Simulation summary

* As2Se3 in Pnma, on the lattice of As2S3: MN15 calculated energy gap 2.1 eV; vs experiment: unstrained As2Se3 (amorphous): optical gap 1.8 eV (bulk glass)
* YZrSb2 in R-3m: PET-OMAD-S (machine-learned potential) cell volume per atom 26 Å³/atom
* In2Ga2AsP3 in P3m1, #156: rSCAN (remark: doubtful: it includes the strain energy of another functional's geometry) formation energy from the elements -0.4 eV/atom
* Ca4AsSeSCl in I-4m2, #119, +1% [100] uniaxial strain: PBEsol energy relative to the unstrained structure 0.822 meV/atom, longitudinal stress in uniaxial tension (+) or compression (−) 1.061 GPa
* Nb4Cr in R-3m, #166: PBEsol (remark: without LO-TO splitting) highest optical phonon frequency at Γ 231 cm-1
* VSe in Pnma, #62: r2SCAN (remark: doubtful) electron-phonon mass enhancement parameter λ 0.263, electron mean free path λ (300 K) 4.857 nm
* Hf2SnPtSe8 in P2/m, #10, +1.2% [100] uniaxial strain: LDA DOS within ~0.4 eV of EF 0.271 states/eV per atom
* MgB2C2 in Pnnm, +1.8% shear strain between [010] and [001]: r2SCAN+D3(BJ)-ATM calculated smallest direct gap 2.065 eV
* ScCuTe2 in P-421m, #113: r2SCAN (remark: without LO-TO splitting) highest optical phonon frequency at Γ 236 cm-1
* Pd3PtAg4 in C222: EAM (force field) vt (polycrystal) 1.855 km s⁻¹, θD from the mean sound velocity 249.6 K
* NaGaAs in C2/m, #12, +1.12% shear, axes [001] and [010]: rSCAN calculated smallest direct gap 0.713 eV
* SrTa2O6 in Pbam, #55: optB88-vdW calculated energy gap 3.2 eV; vs experiment: SrTa2O6 (Pnma): band gap 4.4 eV (powder, diffuse-reflection absorption spectroscopy)
* Ga2Se2Te in I41md, #109, ε_biax = +3% in the (100) plane: BLYP energy relative to the unstrained structure 7.212 meV/atom, mean in-plane normal stress in the tension-positive convention 1.191 GPa
* MoW3Te8 in P-6m2: rVV10 calculated smallest direct gap 0.987 eV
* CsHF in C2/m, #12, -0.75% [100] uniaxial strain: HSE06 calculated energy gap 7.3 eV
* YScIn2N4 in R-3m, #166, at a pressure of 10 GPa: PBEsol a-axis length 3.276 Å, unit-cell parameter c 30.94 Å, crystallographic density Dx 7.266 g/cm³, mean nearest-neighbour (NN) spacing 2.277 Å, shortest N–neighbor distance in the first coordination shell 2.232 Å, maximum first-shell bond length around nitrogen 2.320 Å